K2AgIn3Se6 in C2/c by revPBE+D3 => unit-cell edge length a 11.600 Å, lattice parameter b 11.602 Å, c lattice constant 21.412 Å, angle β between lattice vectors a and c 98.19 degrees
chalcopyrite CdGeAs2 by AM05 => mean atomic volume 25.1 Å³/atom
KLuW2O8 in C2/c by r2SCANh => mean atomic volume 12.8 Å³/atom; vs experimental value: volume = 12.78 Å³/atom (293 K, diffraction)
RbPb2Br5 in I4/mcm by PBE+D3 => formation enthalpy -1.17 eV per atom
Mn3O4 in I41/amd by PBEsol, harmonic, on the crystal relaxed again in that (remark: without LO-TO splitting) => highest phonon wavenumber at q = 0 (without LO–TO splitting) 608 1/cm; vs experimental value: highest zone-centre phonon = 660 cm⁻¹ (tetragonal spinel, single crystal, 300 K, Raman scattering)
GdRh in Pm-3m by RPBE => unit-cell edge length a 3.497 Å; vs experimental value: a = 3.435 Å (diffraction)
Ga2Sn2S5 in Pna21 by r2SCAN+D3 => unit-cell edge length a 12.416 Å, lattice parameter b 6.254 Å, c lattice constant 10.869 Å; vs experimental value: a = 12.41, b = 6.22, c = 10.88 Å (diffraction, on the paper's own axes)
RbTbSe2 in R-3m, on the r2SCAN+rVV10 structure by HLE17 (remark: 4f levels left out) => computed minimum direct band gap 3.15 eV
ulexite (NaCaB5O6(OH)6·5H2O) by vdW-DF3-opt2 => computed electronic band gap 5.11 eV
rutile ZnF2 by B3LYP => computed minimum direct band gap 6.23 eV; vs experimental value: band gap = 7.0 eV
Sr2(VO)3(SeO3)5 in Pnma by PBE+U => unit-cell edge length a 17.262 Å, lattice parameter b 10.805 Å, c lattice constant 9.214 Å; vs experimental value: a = 16.921, b = 10.644, c = 9.059 Å (293 K, diffraction, on the paper's own axes)
ZnSc2S4 thiospinel, on the r2SCAN structure by G0W0 and the Wannier-Mott model, for the lowest exciton, which may be dark or indirect (remark: with the binding by the Wannier–Mott model) => computed optical gap E_opt 2.02 eV; vs experimental value: optical gap = 2.1 eV (spinel, optical absorption)
elpasolite Cs2AgSbCl6, on the r2SCAN+rVV10 structure by PBEsol with ACBN0's U's => computed electronic band gap 1.91 eV
B2 ZrCo by r2SCAN+rVV10 => cohesive energy E_coh 5.80 eV per atom
Tl3PS4 in Pnma, on the r2SCAN+rVV10 structure by HSE06 with spin-orbit coupling => computed electronic band gap 2.42 eV; vs experimental value: band gap = 2.2 eV (from P K emission and absorption edges, error 0.3 eV, X-ray emission and absorption)
RbFeMo2O8 in P-3m1 by rVV10 => formation enthalpy -2.02 eV per atom
Tl2Ba2CaCu2O8 in I4/mmm by PBE0 => unit-cell edge length a 3.865 Å, c lattice constant 29.953 Å; vs experimental value: a = 3.85, c = 29.55 Å (2212, tetragonal)
skutterudite RhSb3 by HSEsol => mean atomic volume 24.2 Å³/atom; vs experimental value: volume = 24.59 Å³/atom (diffraction)
Cs2CO3 in P21/c by HSEsol => computed minimum direct band gap 5.10 eV
CePt2 in Fd-3m by HSE06 => mean atomic volume 19.5 Å³/atom
olivine-type Cd2GeO4 in Pnma, on the r2SCAN structure by QSGW => computed electronic band gap 4.71 eV; vs experimental value: band gap = 3.15 eV (indirect)
zircon-type TbVO4 by vdW-DF3-opt2 => elastic stiffness coefficient c33 314 GPa, elastic stiffness coefficient c44 45.8 GPa, elastic stiffness coefficient c66 15.9 GPa; vs experimental value: C66 = 13.1 GPa
IrS2 in Pnma by vdW-DF-cx => formation enthalpy -0.48 eV per atom; vs experimental value: formation enthalpy = -144.8 kJ/mol (298 K)
Sr3Cu2Sc2O5S2 in I4/mmm by revTPSS => formation enthalpy -2.45 eV per atom
SrB4O7 in Pmn21 by PBE0 => computed minimum direct band gap 10.34 eV
Cs2SnI6 in Fm-3m by r2SCAN+D3 => unit-cell edge length a 11.679 Å; vs experimental value: a = 11.653 Å (powder, diffraction)
B4 ZnO by PBEsol => formation enthalpy -1.47 eV per atom; vs experimental value: formation enthalpy = -350.5 kJ/mol (wurtzite, 298.15 K)
smithsonite (ZnCO3) in R-3c by BEEF-vdW => aggregate shear modulus 45.6 GPa, polycrystalline Young's modulus E 120 GPa, isotropic transverse contraction ratio 0.311, elastic stiffness coefficient c11 211 GPa, elastic stiffness coefficient c12 96.3 GPa, elastic stiffness coefficient c13 59.3 GPa
cubic Rb2TeI6 by HSEsol => formation enthalpy -0.83 eV per atom
Ba2InSbSe5 in Cmc21 by AM05 => unit-cell edge length a 4.287 Å, lattice parameter b 19.031 Å, c lattice constant 13.099 Å; vs experimental value: a = 4.305, b = 18.968, c = 13.034 Å (153 K, X-ray diffraction, on the paper's own axes)
SrGa2S4 in Fddd, on the r2SCAN structure by HSE06 with spin-orbit coupling => computed electronic band gap 3.98 eV; vs experimental value: band gap = 4.4 eV (orthorhombic)
KAg2SbS3 in P-1, on the r2SCAN structure by G0W0 from r2SCAN => computed electronic band gap 2.84 eV